First-principles data

CsCl-type LiAg in Pm-3m, (110) surface, 9.0 Å film | PBE | calculated bandgap: 0.00 eV
InGa₂Al₂As₅ in R3m, (112̄0)-oriented surface, film thickness 8.2 Å | HSE06+D3(BJ) | calculated bandgap: 1.77 eV
Ga2SeS in P-3m1, sheet, 2 layers | HSE06@PBE | calculated bandgap: 2.65 eV
BiSbTe₃ in Cm | LDA (remark: doubtful: the gap is so narrow that the bands may be crossed or inverted) | calculated bandgap: 0.03 eV
TiSiC₂ in P3m1 | r2SCAN | calculated bandgap: 1.25 eV
wurtzite AlAs in P63mc, (10-10) surface, 6.9 Å film | HSE06 | calculated bandgap: 2.25 eV; vs observed: bulk AlAs (F-43m): band gap 2.2 eV (298 K)
4H-SiC in P63mc, (10-10) surface, 10.7 Å film, hydrogen-capped | PW91 | calculated bandgap: 2.60 eV; vs observed: bulk SiC (4H, P63mc): band gap 3.3 eV
GaAlN2 in Pmn21 | PBEsol | calculated bandgap: 2.90 eV
TiMo₅ in P2/m, (100)-oriented surface, film thickness 5.5 Å | PBEsol | calculated bandgap: 0.00 eV
SiSn in Imm2 | vdW-DF-cx | calculated bandgap: 0.00 eV
3R-molybdenum(IV) sulfide in R3m | LDA | calculated bandgap: 0.68 eV
Rh2O3 in R-3c, (0001) surface, 6.9 Å film | optB88-vdW | calculated bandgap: 0.32 eV; vs observed: bulk Rh2O3 (I, R-3c): band gap 1.4 eV
In₂GaSeS₃ in P3m1 | r2SCAN+rVV10 | calculated bandgap: 0.00 eV
Bi₂Te₂Se in R3̄m, nanosheet, number of layers: 1 | LDA | calculated bandgap: 0.85 eV; vs observed: bulk Bi2Te2Se (kawazulite, rhombohedral tetradymite-type, R-3m): band gap 0.3 eV (single crystal, 295 K, infrared reflectance with Kramers-Kronig analysis)
SrCaSi in Pnma, (010)-oriented surface, film thickness 9.8 Å | HSE06@PBE | calculated bandgap: 0.69 eV
GaAl4As5 in Cm, (010) surface, 8.0 Å film | PBEsol | calculated bandgap: 1.03 eV
HfTi3O8 in C222 | HSE06 | calculated bandgap: 3.77 eV
Cs2AgBi in Cmcm | HSE06@PBE | calculated bandgap: 1.24 eV
SnSi₄C₅ in R3m | mBJ | calculated bandgap: 1.59 eV
chalcopyrite copper aluminum sulfide | PBE+D3(BJ) | calculated bandgap: 1.83 eV; vs observed: band gap 3.49 eV (chalcopyrite, 300 K, direct, electroreflectance)
ZrSnO4 in P21/c | r2SCAN+rVV10 | calculated bandgap: 3.63 eV
Cd₂MgZnSe₄ in Pm | HSE06@PBE | calculated bandgap: 2.05 eV
alpha-GeTe in R3m, (11-20) surface, 10.4 Å film | HSE06 | calculated bandgap: 0.77 eV; vs observed: bulk GeTe (R3m): optical gap 0.5 eV
hcp lanthanum in P6₃/mmc, (101̄0)-oriented surface, film thickness 9.5 Å | LDA | calculated bandgap: 0.00 eV; vs observed: bulk La (phase not stated): band gap 0 eV (a metal, no gap)
CuZnO₂ in P3m1, (112̄0)-oriented surface, film thickness 4.8 Å | PBEsol | calculated bandgap: 0.00 eV
Ta₂ZnSi in Pmmm | PBEsol | calculated bandgap: 0.00 eV
Sn₅S₃Se₇ in Cm, nanosheet, number of layers: 1 | PBE+D3(BJ) | calculated bandgap: 0.81 eV
Ba₃MgZn₂B₃O₉F₃ in R3 | r2SCAN0 | calculated bandgap: 6.46 eV
SrCaC₂H₄O₆Cl₂ in Cm | HSE06@PBE | calculated bandgap: 5.27 eV
Si₂GeN₄ in P2₁/m, (010)-oriented surface, film thickness 7.4 Å | HSE06@PBE | calculated bandgap: 2.34 eV
titania-B, (001)-oriented surface, film thickness 12.7 Å | PBE | calculated bandgap: 2.51 eV; vs observed: TiO2 (TiO2 (B), C2/m): band gap 3.0 eV (n-type)
SnGeSb₂Te₅ in Cm, (010)-oriented surface, film thickness 9.1 Å | PBEsol | calculated bandgap: 0.00 eV